Computed values

r²SCAN+D3(BJ) run on beta-GaS in P63/mmc finished: cell parameter a = 3.577 Å, c = 15.48 Å, crystal density = 3.940 g/cm^3, average nearest-neighbour interatomic distance = 2.326 Å, d_min(Ga–first shell) = 2.326 Å, longest Ga–neighbour distance in the first coordination sphere = 2.434 Å; vs experiment: a = 3.587, c = 15.504 Å (2H hexagonal (beta), X-ray diffraction), density = 3.86 g/cm³ (298 K)
r²SCAN+D3(BJ) run on monoclinic As8GeSe8Sn7 in P2 finished: cell parameter a = 5.352 Å, b-axis lattice constant = 11.95 Å, c = 10.83 Å, crystal density = 5.117 g/cm^3, average nearest-neighbour interatomic distance = 2.490 Å, conventional-cell β = 90.00 °
r2SCAN run on orthorhombic CMoSiW in Pmm2 finished: cell parameter a = 2.928 Å, b-axis lattice constant = 3.059 Å, c = 5.748 Å, crystal density = 10.32 g/cm^3, average nearest-neighbour interatomic distance = 2.285 Å
r2SCAN run on rhombohedral Cu3GeMg2 in R-3m finished: cell parameter a = 5.014 Å, c = 12.01 Å, crystal density = 5.940 g/cm^3, average nearest-neighbour interatomic distance = 2.614 Å
PBEsol run on rhombohedral AlIn4PSb4 in R3m finished: cell parameter a = 4.467 Å, c = 54.81 Å, crystal density = 5.283 g/cm^3, average nearest-neighbour interatomic distance = 2.691 Å
PBEsol run on cubic AgLaMg2 in F-43m finished: cell parameter a = 7.229 Å, crystal density = 5.193 g/cm^3, average nearest-neighbour interatomic distance = 3.130 Å
r2SCAN run on CuAu-ordered CuInS2 finished: cell parameter a = 3.932 Å, c = 5.488 Å, crystal density = 4.745 g/cm^3, average nearest-neighbour interatomic distance = 2.357 Å; vs experiment: a = 3.932, c = 5.498 Å (single crystal, single-crystal X-ray diffraction); CuInS2 (roquesite, I-42d): density = 4.78 g/cm³ (calculated from cell, X-ray cell)
r2SCAN run on tetragonal IrRh2Ti in P4/mmm finished: cell parameter a = 3.823 Å, c = 3.846 Å, crystal density = 13.17 g/cm^3, average nearest-neighbour interatomic distance = 2.703 Å, mean Rh–neighbor distance (12 nearest neighbors) = 2.709 Å
r2SCAN run on AuCd-type MoPt, uniaxial strain ∥ [001]: +0.5% finished: cell parameter a = 4.470 Å, b-axis lattice constant = 2.725 Å, c = 4.979 Å, crystal density = 15.93 g/cm^3, average nearest-neighbour interatomic distance = 2.725 Å, d_min(Mo–first shell) = 2.725 Å; vs experiment: MoPt (Pmma): a = 4.475, b = 2.729, c = 4.914 Å (on the paper's own axes); unstrained MoPt (phase not stated): density = 15.7 g/cm³ (approximate)
r2SCAN run on orthorhombic Ge2Hf in Cmcm, (010) in-plane biaxial strain of -3% finished: cell parameter a = 3.671 Å, b-axis lattice constant = 15.46 Å, c = 3.642 Å, crystal density = 10.41 g/cm^3, average nearest-neighbour interatomic distance = 2.610 Å, d_min(Ge–first shell) = 2.540 Å; vs experiment: Ge2Hf (Cmcm): a = 3.793 Å (polycrystal, powder X-ray diffraction, on the paper's own axes)
HSE06 run on Pb3SnSTe3 in R3m, -2% uniaxial strain along [0001] finished: cell parameter a = 4.505 Å, c = 43.17 Å, crystal density = 7.583 g/cm^3, average nearest-neighbour interatomic distance = 3.126 Å, d_min(Te–first shell) = 3.156 Å, longest Te–neighbour distance in the first coordination sphere = 3.250 Å
r2SCAN run on ScHfCo4 in F-43m finished: cell parameter a = 6.783 Å, crystal density = 9.771 g/cm^3, average nearest-neighbour interatomic distance = 2.533 Å
r2SCAN run on zircon-type O4SiZr, (110) in-plane biaxial strain of +1% finished: cell parameter a = 6.618 Å, c = 6.056 Å, crystal density = 4.592 g/cm^3, average nearest-neighbour interatomic distance = 1.714 Å, d_min(O–first shell) = 1.630 Å, longest O–neighbour distance in the first coordination sphere = 1.630 Å; vs experiment: unstrained O4SiZr (tetragonal, I41/amd): a = 6.593, c = 5.942 Å; unstrained O4SiZr (zircon, I41/amd): density = 4.7 g/cm³ (mineral)
r2SCAN run on orthorhombic OS8W3 in Cmmm, under an applied pressure of 2 GPa finished: cell parameter a = 9.025 Å, b-axis lattice constant = 15.56 Å, c = 4.394 Å, crystal density = 4.435 g/cm^3, average nearest-neighbour interatomic distance = 2.256 Å, d_min(O–first shell) = 2.197 Å
r2SCAN run on cubic CuIn2 in Fm-3m finished: cell parameter a = 6.297 Å, crystal density = 7.798 g/cm^3, average nearest-neighbour interatomic distance = 2.727 Å
r2SCAN run on PNO in Cc finished: cell parameter a = 6.548 Å, b-axis lattice constant = 6.566 Å, c = 4.611 Å, crystal density = 2.699 g/cm^3, average nearest-neighbour interatomic distance = 1.567 Å, conventional-cell β = 130.8 °